Computed values

formula & symmetry & system & method & remark & result & experimental value \\
\hline
NiCu$_{3}$Na$_{4}$F$_{12}$ & Im$\bar{3}$m, #229 & - & PBE+U & - & cell parameter a 8.002 angstrom & - \\
Ru$_{2}$LaP$_{2}$ & I4/mmm, #139 & - & revTPSS & - & density of states N(E) averaged over approximately E$_{F}$ ± 0.2 eV 0.470 states/eV per atom & - \\
AlY$_{3}$N$_{4}$ & R$\bar{3}$m, #166 & - & DFT (LDA) & - & bulk modulus K 192 GPa & - \\
MoWS$_{4}$ & Pmma, #51 & at 2 GPa & DFT (PBE) & - & calculated bandgap energy 0.67 eV & MoWS4 (alloy, P63/mmc) at ambient pressure: band gap = 1.4 eV (photoluminescence at ambient conditions) \\
rock-salt AlSb & Fm-3m & - & DFT (r2SCAN) & - & density of states N(E) averaged over approximately E$_{F}$ ± 0.2 eV 0.535 states/eV per atom; avg. Fermi velocity v$_{F}$ 8.766 10⁵ m/s & - \\
VNb$_{3}$Ti$_{2}$N$_{6}$ & Cm, #8 & - & DFT (r2SCAN) & - & density of states N(E) averaged over approximately E$_{F}$ ± 0.4 eV 0.384 states/eV per atom; degree of spin polarisation around E$_{F}$ -12.05 %; maximum local spin moment 1.316 μB & - \\
Ag$_{2}$I$_{3}$ & R$\bar{3}$c, #167 & at 3 GPa & DFT (r2SCAN) & - & cell parameter a 7.210 angstrom; length of lattice vector c 19.91 angstrom; ρ 6.630 g/cm³; avg. NN distance r$_{NN}$ 2.909 angstrom; minimum first-shell coordination distance d$_{min}$ of Ag 2.909 angstrom; first-shell Ag bond distance (max.) 2.934 angstrom & - \\
paraelectric lithium tantalate & - & at 4 GPa & DFT (r2SCAN) & doubtful & directionally averaged hole effective mass (harmonic mean) 0.765 mₑ & - \\
cubic PZO & Pm$\bar{3}$m, #221 & - & hybrid DFT (HSE06) & - & calculated bandgap energy 3.50 eV & - \\
TiZrSi$_{4}$ & F222, #22 & +0.8% biaxial strain in the (001) plane & DFT (PBE) & - & calculated bandgap energy 0.00 eV & - \\
BST50 & P4/mmm, #123 & - & DFT (PBEsol) & - & CBM effective mass 0.56 mₑ & - \\
Cd$_{7}$HgS$_{6}$Te$_{2}$ & P3m1, #156 & +1% biaxial strain in the (0001) plane & Stillinger-Weber (force field) & - & mean atomic volume 27.3 Å³ per atom & - \\
GaInS$_{2}$ & P$\bar{6}$m2, #187 & +2.25% biaxial strain in the (0001) plane & HSE06@PBE & - & calculated bandgap energy 1.35 eV & - \\
LiTaTeO6 & Imma & - & DFT (PBEsol) & - & CBM effective mass 0.63 mₑ & - \\
fluorite-type strontium chloride & Fm$\bar{3}$m, #225 & - & DFT (PBE) & - & lowest zone-center optical phonon frequency (negative if imaginary) 125.7 cm⁻¹; average high-frequency dielectric constant 2.878; long-wavelength index of refraction (isotropic average) 1.696; linear birefringence (e-ray index minus o-ray index) 0.000 & electronic permittivity = 2.72 (fluorite), refractive index = 1.65 (at 589 nm) \\
SrAgOF & P4/nmm & at 2 GPa & PET-OMat-S (machine-learned potential) & - & lowest zone-center optical phonon frequency (negative if imaginary) -129.4 cm⁻¹ & - \\
NbTaO$_{4}$ & P$\bar{4}$2$_{1}$m, #113 & - & MACE-MPA-0 (machine-learned potential) & - & elastic stiffness c44 69.13 GPa; Voigt-Reuss-Hill Poisson ratio ν$_{VRH}$ 0.366; aggregate compressional wave velocity V$_{P}$ 6.710 km s⁻¹; transverse acoustic velocity v$_{T}$ in polycrystalline form 3.087 km s⁻¹; Debye temperature from elastic constants 450.8 K & - \\
rocksalt cesium chloride & - & - & DFT (PBEsol) & - & static dielectric constant 6.0 & CsCl (Pm-3m): static permittivity = 7.2 \\
lead metastannate & P4mm, #99 & on the lattice of PbTiO3 & DFT (LDA) & - & CBM effective mass 0.31 mₑ & - \\
BaPbW2O8 & I-4 & - & PET-MAD-S 1.6 (machine-learned potential) & - & elastic stiffness c44 21.29 GPa; Voigt-Reuss-Hill Poisson ratio ν$_{VRH}$ 0.391; aggregate compressional wave velocity V$_{P}$ 3.487 km s⁻¹; transverse acoustic velocity v$_{T}$ in polycrystalline form 1.476 km s⁻¹; Debye temperature from elastic constants 197.7 K & - \\
Ti2NbRu3 & P4/mmm & - & DFT (r2SCAN) & - & mean atomic volume 14.9 Å³ per atom & - \\
NiFeMn$_{2}$ & P4/mmm, #123 & - & optB88-vdW & - & electronic DOS g(E$_{F}$) 0.846 states/eV per atom; avg. Fermi velocity v$_{F}$ 2.468 10⁵ m/s; degree of spin polarisation around E$_{F}$ 31.02 %; maximum local spin moment 2.967 μB & - \\
SnMn$_{3}$O$_{8}$ & P6$_{3}$mc, #186 & - & PBE+U & - & cell parameter a 5.821 angstrom; length of lattice vector c 9.426 angstrom & - \\
Al$_{3}$YO$_{6}$ & C2/m, #12 & -3.6% biaxial strain in the (001) plane & PET-OMAD-S (machine-learned potential) & - & mean atomic volume 10.9 Å³ per atom & - \\